tetragonal BaYZn (space group P4/mmm, tetragonal) by OFR2 → electronic density of states near the Fermi level (within about 0.2 eV) 1.182 states/eV per atom
tetragonal GaMg4Zn (space group P4/mmm, tetragonal) by TM → heat of formation -0.05 eV/atom
RuIr3 (space group Pmmm) by rSCAN → electronic density of states near the Fermi level (within about 0.2 eV) 0.843 states/eV per atom, ⟨vF⟩ 6.129 10⁵ m/s
orthorhombic ordered Hg0.25Zn0.75Te (space group Amm2, orthorhombic) by DFT-LDA → lowest optical-branch frequency at the BZ center (negative for an imaginary mode) 21.51 1/cm
tetragonal As4BeGe2Zn (space group I-4, tetragonal), +1% uniaxial strain along [110] by DFT (PBEsol) → lowest optical-branch frequency at the BZ center (negative for an imaginary mode) 81.12 1/cm
trigonal HgPb2SSe2 (space group P3m1, trigonal) by HISS+SOC → V/N 34.1 A^3/atom
tetragonal ordered MgMnSi0.75Ge0.25 (space group I4mm, tetragonal) by PBEsol+DMFT (remark: not the ground state) → largest persistent d-electron local moment in the paramagnet 2.208 μB, max. instantaneous d moment 2.763 μB
orthorhombic B2CoRe (space group Amm2, orthorhombic) by HSEsol (remark: without LO-TO splitting) → highest Γ-point phonon frequency 766 1/cm
cubic Al2Co (space group Fm-3m, cubic), on the lattice of PtAl2 by SevenNet-l3i5 (machine-learned potential) → lowest optical-branch frequency at the BZ center (negative for an imaginary mode) 160.3 1/cm
cubic AuCs3O (space group Pm-3m, cubic) by DFT (r2SCAN) → V/N 39.3 A^3/atom [expt.: AuCs3O (P63/mmc): volume = 37.49 Å³/atom (diffraction)]
monoclinic HgPb2Se6Sn3 (space group Cm, monoclinic) by rVV10 → calculated E_gap 0.36 eV
MgCd2SSe2 (space group P3m1) by DFT (PBEsol) → heat of formation -0.77 eV/atom
TaTi2W3C3 (space group P3m1) by PET-OMat-S (machine-learned potential) → isotropic shear modulus μ (Hill approximation) 110.6 GPa, Young's modulus E in the Hill approximation 286.3 GPa, single-crystal elastic constant C11 422.6 GPa, single-crystal elastic constant C12 120.7 GPa, single-crystal elastic constant C13 147.8 GPa, single-crystal elastic constant C33 411.4 GPa
monoclinic Lu5O4Y3 (space group C2, monoclinic) by DFT (PBEsol) → heat of formation -1.92 eV/atom
rhombohedral AgBaZn2 (space group R3m, rhombohedral) by PET-OMAD-S (machine-learned potential) → isotropic shear modulus μ (Hill approximation) 14.68 GPa, Young's modulus E in the Hill approximation 39.40 GPa, single-crystal elastic constant C11 83.62 GPa, single-crystal elastic constant C12 40.39 GPa, single-crystal elastic constant C13 20.02 GPa, single-crystal elastic constant C33 59.36 GPa
rhombohedral Al3As7Ga2Sb2 (space group R3m, rhombohedral) by PET-MAD-S 1.6 (machine-learned potential) → heat of formation -0.23 eV/atom
trigonal IO6PtRb (space group P312, trigonal), +1.6% biaxial strain in the (11-20) plane, other dimensions held by DFT (r2SCAN) → E_strain 3.390 meV atom⁻¹, direction-averaged in-plane stress σip (positive for tension) 1.980 GPa
monoclinic CdClIMgO2Pb (space group Cm, monoclinic) by DFT (PBEsol) → θD from elastic constants 187.4 K
orthorhombic AgNaSe (space group Cmme, orthorhombic) by hybrid DFT (HSE06) → calculated E_gap 2.85 eV
monoclinic CaGe2O5, -3% uniaxial strain along [010] by DFT (r2SCAN) → static relative permittivity 11.1 [expt.: unstrained CaGe2O5 (phase not stated): static permittivity = 10.9 (ceramic, at 10 GHz)]
orthorhombic BeSe2Te2Zn3 (space group Pmm2, orthorhombic), at 1.5 GPa by DFT (r2SCAN) → unit-cell edge length a 4.045 angstrom, b lattice parameter 4.058 angstrom, lattice parameter c 11.46 angstrom, crystallographic density Dx 5.456 g/cc, average distance from each atom to its closest neighbor 2.450 angstrom, shortest Te–neighbor distance in the first coordination shell 2.442 angstrom
K2NiF4-type Ba2O4Sn by GW (G₀W₀@HSE06) → calculated E_gap 5.10 eV
cubic CuPt (space group Pm-3m, cubic) by EAM (force field) → V/N 12.5 A^3/atom
AgCuAl2O4 (space group P-6m2), -1.2% biaxial strain in the (0001) plane by LDA+U → calculated minimum direct band gap 2.967 eV